Computed values

With HISS, we obtain for Ca$_2$YO$_3$ [P$\bar{3}$m1] a computed electronic band gap of 0.0 eV. With vdW-DF-cx, we obtain for Au$_4$Ag$_2$Sn$_3$ [C2/m] (remark: doubtful: it relaxed to a cell whose proportions differ from the given one's by over 8%) a computed electronic band gap of 0.0 eV. With TPSSh, we obtain for α-WO$_3$ [P4/ncc] (uniaxial strain ε = -1.5% along [001]) (remark: doubtful: the cell's symmetry or starting geometry may have kept it from a lower structure) a computed electronic band gap of 1.3 eV. As measured, unstrained WO3 (phase not stated) has a band gap of 2.8 eV (indirect, approximate). With HSE06 hybrid DFT, we obtain for In$_4$Ga$_2$N$_5$As [P3m1] a computed electronic band gap of 0.0 eV. With HISS, we obtain for Ce$_3$Ni$_2$B$_2$N$_3$ [I4/mmm] ((001) in-plane biaxial strain of -1%) a computed electronic band gap of 0.0 eV. Calculations on Mn$_3$Ir$_2$PdNi$_6$ [Pmm2] with HSE06 hybrid DFT yield a computed electronic band gap of 0.0 eV. With GLLB-SC, we obtain for Hg$_2$GeS$_4$ [I$\bar{4}$2m] a computed electronic band gap of 2.2 eV. With optB88-vdW, we obtain for BaBiF$_6$ [R$\bar{3}$m] (P = 2 GPa) a computed electronic band gap of 0.0 eV. With GGA-PBEsol, we obtain for Y$_4$SnPTe$_2$ [Imma] (C2/m configuration, 46% heteroatomic pairs) a computed electronic band gap of 0.0 eV. Calculations on full-Heusler VFe$_2$Al ((001) in-plane biaxial strain of -1%) with r2SCAN meta-GGA yield a computed electronic band gap of 0.2 eV. Calculations on C$_3$Cl$_3$N$_3$ [C2/c] (P = 4 GPa) with rVV10 yield a computed electronic band gap of 3.2 eV. Calculations on Rb2PdPtO4 [#38] with r²SCAN+rVV10 yield a computed electronic band gap of 0.0 eV. Calculations on ZrCuSiP [P4/nmm] with HSE12 yield a computed electronic band gap of 0.0 eV. Calculations on C$_{14}$H$_{14}$N$_4$O$_4$ [P$\bar{1}$] with GW (G₀W₀@PBE) yield a computed electronic band gap of 4.2 eV. With HSE06+D3(BJ), we obtain for Mo$_2$S$_3$Se [R3m] a computed electronic band gap of 0.5 eV. In the lab, Mo2S3Se (alloy, P63/mmc) shows an optical gap of 1.79 eV (1 layer, photoluminescence). Calculations on Ba2Au2Te2Se [C2/m] with sX-LDA yield a computed electronic band gap of 1.2 eV.